formula  symmetry  system  experiment  functional  result
HfMoN$_{2}$  No. 187  -  -  r2SCAN+rVV10  DOS within ~0.2 eV of E$_{F}$ 0.242 states/eV per atom; average electron speed at the Fermi level 2.394 10⁵ m/s
beta-gallium(II) sulfide  -  -  band gap 2.53 eV (beta polytype, hexagonal, 300 K, photomodulated reflectance)  HSE06@PBE  calculated band gap 2.2 eV
Pb2ZrRuO6  P4/mmm  -  -  SevenNet-0 (machine-learned potential)  min. optical phonon freq. at Γ (imag. as negative) -144.3 cm⁻¹
cobalt(II) telluride  No. 194  using the CrTe cell parameters  -  PBEsol  DOS within ~0.2 eV of E$_{F}$ 1.183 states/eV per atom; average electron speed at the Fermi level 2.565 10⁵ m/s; spin polarization near E$_{F}$ -37.98 %; largest on-site spin moment 0.828 Bohr magnetons
copper(II) oxide  -  two-dimensional (2D) nanosheet  -  revPBE  DOS within ~0.2 eV of E$_{F}$ 0.582 states/eV per atom
Sr$_{2}$TiHfO$_{6}$  No. 123  external pressure of 4.5 GPa  -  PBE  atomic volume 13 Å3/atom
SiSn  Pmma  -3.6% biaxial strain in the (100) plane, other dimensions held  -  PBEsol  min. optical phonon freq. at Γ (imag. as negative) -44.64 cm⁻¹
ScPb$_{2}$NbO$_{6}$  No. 123  -  -  MACE-MPA-0 (machine-learned potential)  min. optical phonon freq. at Γ (imag. as negative) -208.9 cm⁻¹
BaHfSb2S2  P4mm  -  -  PBE  heat of formation -1.0 eV per atom
NbW3Se6Te2  Pm  +0.8% uniaxial strain along [010]  -  PBE+D3(BJ)  atomic volume 21 Å3/atom
rutile NbO2  P42/mnm  -  -  PBEsol  DOS within ~0.2 eV of E$_{F}$ 0.502 states/eV per atom
Ni$_{6}$GaAl  No. 123  external pressure of 3 GPa  -  PBEsol  lattice parameter a 3.507 Å; unit cell dimension c 7.018 Å; ρ$_{calc}$ 8.638 g/cm3; mean nearest-neighbor separation 2.478 Å; minimum first-shell distance around Ni 2.478 Å; largest Ni–ligand distance in the first coordination shell 2.483 Å